Calculated properties

Crystal; Symmetry; System; Method; Remark; Result; experiment
Pd4Cu3In2; #12; (100) facet, t_film = 8.0 Å; r²SCAN; -; "mean distance to the nearest neighbour 2.595 Å; distance between the film's outermost nuclei 6.950 Å; shortest distance between two atoms 2.384 Å"; -
TaMnRh6; #123; Nb_Ta, 1-in-4 replacement; r2SCAN+rVV10; -; "density of states within about 0.4 eV of the Fermi level 0.874 states/eV per atom; spin polarisation near the Fermi level 14.66 %; net spin moment of the cell 14.67 μB; largest spin moment on one atom 3.907 μB"; -
famatinite-type In0.25Ga0.75N; -; (100) facet, t_film = 9.3 Å; HISS; -; theoretical smallest direct gap 2.043 eV; In0.25Ga0.75N (alloy, wurtzite, P63mc): band gap 2.71 eV (film, spectroscopic ellipsometry)
MgAl2GeN4; Pm; neutral Mg-on-Ge antisite, 32-atom cell, from the pure elements; HSE; doubtful: it includes the strain energy of another functional's geometry; formation energy 2.88 eV; -
La2TiIr3Si4; #115; neutral H_i, calculated in a cell of 30 atoms; GGA-PBEsol; -; density of states within about 0.4 eV of the Fermi level 0.614 states/eV per atom; -
BeHgZnTe3; #44; (010) facet, t_film = 4.3 Å; HSE; -; theoretical smallest direct gap 2.325 eV; -
Ni6ZnGa8; #148; neutral Ga_i, calculated in a cell of 30 atoms; r2SCAN+rVV10; -; density of states within about 0.4 eV of the Fermi level 0.265 states/eV per atom; -
ordered In0.5Ga0.5S; #8; free-standing 2D crystal, 3L; HSE03; doubtful; ionization potential 5.73 eV; -